Computed values

1. potassium nitrite (Cm): r2SCANh V/N 18.0 Å3/atom; vs experimental value: volume = 18.41 Å³/atom (diffraction)
2. SmAlO3 (R-3c): DFT-PBE V/N 10.7 Å3/atom; vs experimental value: SmAlO3 (Pnma): volume = 10.46 Å³/atom (diffraction)
3. Ba12Cl5F19 (P-62m): DFT-r2SCAN V/N 20.3 Å3/atom
4. NaCuZnS2 (P3m1): HSEsol V/N 17.8 Å3/atom
5. Mg2Mn2AsBr5 (Cmmm): r2SCAN+U+rVV10 V/N 24.3 Å3/atom
6. InSBr (P21/m): DFT-r2SCAN V/N 27.8 Å3/atom
7. Hf4TaNb3O18 (P1), no spin: r2SCAN+rVV10 V/N 10.2 Å3/atom
8. YCoO3 (Pnma): DFT-PBE V/N 10.5 Å3/atom
9. Eu8Bi4H2O (I4/mmm): r2SCAN+rVV10 V/N 27.2 Å3/atom
10. Sr2VI6 (R-3): DFT-PBE V/N 47.1 Å3/atom
11. Cs3MnF6 (I4/mmm): r2SCAN+U V/N 21.2 Å3/atom
12. Y4Mg5Al3 (P-6m2): DFT-r2SCAN V/N 23.5 Å3/atom
13. Sc2MgZn2 (P4/mbm): DFT-PBE V/N 19.9 Å3/atom
14. 2H-gadolinium diiodide: r2SCAN+rVV10 V/N 36.5 Å3/atom
15. FeGaN2F6 (Ima2): r2SCAN+U V/N 13.5 Å3/atom
16. Ga2ZrF6 (Pnnm): DFT-PBE V/N 24.6 Å3/atom